According to BLYP, europium titanate (EuTiO$_{3}$) (#221) has an a-axis length of 3.966 Å. As measured, it has a = 3.897 Å (perovskite, cubic or pseudocubic cell).

According to vdW-DF-cx, inverse spinel NiFe2O4 (Imma) has an a-axis length of 5.790 Å, a b of 5.887 Å and a lattice parameter c of 8.227 Å.

At the vdW-DF-cx level, MnP-type NiSi (Pnma) shows an a-axis length of 5.144 Å, a b of 3.347 Å and a lattice parameter c of 5.553 Å. Measurements on it find a = 5.173, b = 3.338, c = 5.605 Å (diffraction, on the paper's own axes).

According to r²SCAN+D3, antifluorite rubidium sulfide (#225) has an a-axis length of 7.708 Å. In the lab, it shows a = 7.66 Å (CaF2 type).

At the HSE06 level, EuIrGe$_{3}$ (#107) shows an a-axis length of 4.445 Å and a lattice parameter c of 10.037 Å. In the lab, it shows a = 4.43, c = 10.041 Å (tetragonal BaNiSn3-type, powder XRD).

According to B3LYP, Pd$_{2}$Ga (#62) has an a-axis length of 5.820 Å, a b of 4.077 Å and a lattice parameter c of 7.878 Å. Experiment gives Pd2Ga (Pnma) a = 5.483, b = 4.056, c = 7.786 Å (295 K, diffraction, on the paper's own axes).

According to HSEsol, Yb$_{2}$Ni$_{12}$P$_{7}$ (#174) has an a-axis length of 8.908 Å and a lattice parameter c of 3.584 Å. Experimentally, Yb2Ni12P7 (P-6) has a = 9.051, c = 3.658 Å (diffraction).

At the HSE06 level, CaC2-type LuC2 (I4/mmm) shows an a-axis length of 3.586 Å and a lattice parameter c of 6.041 Å. Measurements on it find a = 3.563, c = 5.964 Å (CaC2 type, 297 K, neutron diffraction).

At the revTPSS level, orthorhombic dimolybdenum carbide shows an a-axis length of 4.727 Å, a b of 6.018 Å and a lattice parameter c of 5.183 Å. In experiments on it, a = 4.731 Å (powder XRD, on the paper's own axes).

According to SCAN, marcasite ruthenium diphosphide has an a-axis length of 5.095 Å, a b of 5.882 Å and a lattice parameter c of 2.886 Å. In the lab, it shows a = 5.117, b = 5.891, c = 2.871 Å (diffraction, on the paper's own axes).

At the vdW-DF2 level, Li2BeF4 (R-3) shows an a-axis length of 13.461 Å and a lattice parameter c of 9.007 Å. In the lab, it shows a = 13.281, c = 8.888 Å (X-ray diffraction).

At the vdW-DF-cx level, hexagonal close-packed zirconium shows an a-axis length of 3.190 Å and a lattice parameter c of 5.118 Å. In the lab, it shows a = 3.22, c = 5.2 Å (hcp).

According to BLYP, copper aluminate spinel has an a-axis length of 8.227 Å. When it is measured, a = 8.086 Å (partly inverse spinel, inversion parameter 0.20).

At the PBE0 level, tetragonal silver gallium sulfide shows an a-axis length of 5.766 Å and a lattice parameter c of 10.441 Å. In experiments on it, a = 5.755, c = 10.28 Å (chalcopyrite, 298 K).

At the revPBE+D3 level, trigonal strontium digermanide shows an a-axis length of 4.110 Å and a lattice parameter c of 5.064 Å. When SrGe2 (P-3m1) is measured, a = 4.104, c = 5.165 Å (experimental value quoted from Evers et al.).

At the r2SCAN level, 2H-WSe2 (P63/mmc) shows an a-axis length of 3.318 Å and a lattice parameter c of 13.751 Å. Measurements on WSe2 (P63/mmc) find a = 3.282, c = 12.937 Å (2H).